{"formula": "La2Sc3N5", "sg": "Immm", "xc": "DFT-PBEsol", "density of states within about 0.2 eV of the Fermi level [states/eV per atom]": 0.088}
{"formula": "Ni2CuIn", "sg": "Amm2", "xc": "DFT (LDA)", "density of states within about 0.2 eV of the Fermi level [states/eV per atom]": 0.463}
{"formula": "Ni2Ga3", "sg": "P-3m1", "xc": "DFT (LDA)", "density of states within about 0.2 eV of the Fermi level [states/eV per atom]": 0.284}
{"formula": "Mn2FeNi", "sg": "P2/m", "xc": "DFT-PBE", "remark": "doubtful", "density of states within about 0.2 eV of the Fermi level [states/eV per atom]": 1.003, "mean Fermi velocity [10⁵ m/s]": 2.696, "spin polarisation near the Fermi level [%]": 20.07, "largest spin moment on one atom [μB]": 2.162}
{"formula": "Ti2SiGe", "sg": "Pmmm", "case": "under biaxial strain of -1.2% in the (100) plane", "xc": "DFT-PBE", "density of states within about 0.2 eV of the Fermi level [states/eV per atom]": 0.601, "energy relative to the unstrained cell [meV/atom]": 2.595, "mean in-plane stress, positive in tension [GPa]": -2.293}
{"formula": "LiHgB2C2", "sg": "P-3m1", "case": "P = 2 GPa", "xc": "PBE+D3(BJ)", "density of states within about 0.2 eV of the Fermi level [states/eV per atom]": 0.235}
{"formula": "NbS2", "sg": "P63mc", "xc": "DFT (LDA)", "density of states within about 0.2 eV of the Fermi level [states/eV per atom]": 0.561}
{"formula": "HfZrNb4", "sg": "F-43m", "xc": "DFT-PBEsol", "density of states within about 0.2 eV of the Fermi level [states/eV per atom]": 1.740}
{"formula": "face-centered cubic aluminum", "xc": "DFT-PBEsol", "density of states within about 0.2 eV of the Fermi level [states/eV per atom]": 0.384, "mean Fermi velocity [10⁵ m/s]": 14.90}
{"formula": "Ba2BiNbO6", "sg": "P4/mmm", "xc": "AM05", "density of states within about 0.2 eV of the Fermi level [states/eV per atom]": 0.113}
{"formula": "Ta3Nb3Zn4", "sg": "Amm2", "xc": "DFT-r2SCAN", "density of states within about 0.2 eV of the Fermi level [states/eV per atom]": 0.815}
{"formula": "MoCo2", "sg": "Fd-3m", "case": "using the TiCo2 cell parameters", "xc": "LDA (VWN)", "density of states within about 0.2 eV of the Fermi level [states/eV per atom]": 1.740, "spin polarisation near the Fermi level [%]": -24.04, "largest spin moment on one atom [μB]": 0.669}
{"formula": "Pd3Bi2Te2", "sg": "R-3m", "xc": "DFT-PBE", "density of states within about 0.2 eV of the Fermi level [states/eV per atom]": 0.404}
{"formula": "Pt3Fe", "sg": "Pm-3m", "case": "using the Ni3Fe cell parameters", "xc": "MS2", "density of states within about 0.2 eV of the Fermi level [states/eV per atom]": 0.830, "spin polarisation near the Fermi level [%]": -32.72, "largest spin moment on one atom [μB]": 2.828, "experimental value": "unstrained Pt3Fe (phase not stated): ordered moment 3.3 μB (for Fe)"}
{"formula": "Cu4In3Sn", "sg": "Pmm2", "case": "+2% uniaxial strain along [100]", "xc": "DFT-PBE", "density of states within about 0.2 eV of the Fermi level [states/eV per atom]": 0.346, "energy relative to the unstrained cell [meV/atom]": 1.036, "uniaxial stress, positive in tension [GPa]": 0.770}
{"formula": "MnCoTe2", "sg": "Pmma", "case": "under biaxial strain of -1% in the (001) plane", "xc": "AM05", "density of states within about 0.2 eV of the Fermi level [states/eV per atom]": 0.880, "spin polarisation near the Fermi level [%]": 0.01, "largest spin moment on one atom [μB]": 2.667}
{"formula": "Hf4Tl3", "sg": "P6/mmm", "xc": "revPBE", "density of states within about 0.2 eV of the Fermi level [states/eV per atom]": 0.283}
{"formula": "WCrP2Cl2", "sg": "P-6m2", "case": "P = 1.5 GPa", "xc": "rev-vdW-DF2", "density of states within about 0.2 eV of the Fermi level [states/eV per atom]": 0.821}
{"formula": "ReSSe", "sg": "P63mc", "case": "P = 4 GPa", "xc": "DFT-r2SCAN", "density of states within about 0.2 eV of the Fermi level [states/eV per atom]": 0.680}
{"formula": "WNbSTe3", "case": "2D sheet", "xc": "DFT (LDA)", "density of states within about 0.2 eV of the Fermi level [states/eV per atom]": 0.489}
{"formula": "WNb", "sg": "Pm-3m", "xc": "DFT-PBEsol", "density of states within about 0.2 eV of the Fermi level [states/eV per atom]": 0.577, "mean Fermi velocity [10⁵ m/s]": 8.306}
{"formula": "La2Ag4CaCd", "sg": "P4/mmm", "xc": "DFT-PBEsol", "density of states within about 0.2 eV of the Fermi level [states/eV per atom]": 0.736}
{"formula": "CaBe2Ge2-type SrPt2As2", "xc": "revPBE", "density of states within about 0.2 eV of the Fermi level [states/eV per atom]": 0.560}
{"formula": "V3MoO6", "sg": "R3", "case": "uniaxially strained by +1.2% along [0001]", "xc": "DFT-PBE", "remark": "doubtful", "density of states within about 0.2 eV of the Fermi level [states/eV per atom]": 0.347, "spin polarisation near the Fermi level [%]": 64.16, "largest spin moment on one atom [μB]": 1.297, "energy relative to the unstrained cell [meV/atom]": 0.838, "uniaxial stress, positive in tension [GPa]": 2.524}
{"formula": "ZrSSe", "sg": "P-6m2", "xc": "DFT (LDA)", "remark": "doubtful", "density of states within about 0.2 eV of the Fermi level [states/eV per atom]": 0.281}
{"formula": "NiAs-type ScTe", "sg": "P63/mmc", "case": "+3% biaxial strain in the (0001) plane", "xc": "DFT (LDA)", "density of states within about 0.2 eV of the Fermi level [states/eV per atom]": 0.786}
{"formula": "PdMoSe4", "sg": "P2/m", "case": "using the PtMoSe4 cell parameters", "xc": "r²SCAN+rVV10", "density of states within about 0.2 eV of the Fermi level [states/eV per atom]": 0.603}
{"formula": "RuCoAl2", "sg": "I4/mmm", "case": "uniaxially strained by +2% along [100]", "xc": "DFT-PBE", "remark": "doubtful", "density of states within about 0.2 eV of the Fermi level [states/eV per atom]": 0.499}
{"formula": "SrAl2Si2", "sg": "P-3m1", "case": "at 2 GPa", "xc": "DFT-r2SCAN", "density of states within about 0.2 eV of the Fermi level [states/eV per atom]": 0.093, "melting point [K]": 1315, "experimental value": "SrAl2Si2 (P-3m1) at ambient pressure: melting point 1293 K (thermal analysis)"}
{"formula": "MoReSe3Te", "sg": "P3m1", "case": "P = 6 GPa", "xc": "DFT-PBEsol", "density of states within about 0.2 eV of the Fermi level [states/eV per atom]": 0.542, "spin polarisation near the Fermi level [%]": 9.78, "largest spin moment on one atom [μB]": 0.298}
{"formula": "CsCl-type zirconium cobalt", "xc": "DFT-PBE", "remark": "doubtful", "density of states within about 0.2 eV of the Fermi level [states/eV per atom]": 0.814}
{"formula": "TiVO4", "sg": "I-4m2", "case": "using the TiNbO4 cell parameters", "xc": "DFT-PBE", "density of states within about 0.2 eV of the Fermi level [states/eV per atom]": 0.621, "spin polarisation near the Fermi level [%]": 99.49, "largest spin moment on one atom [μB]": 0.838}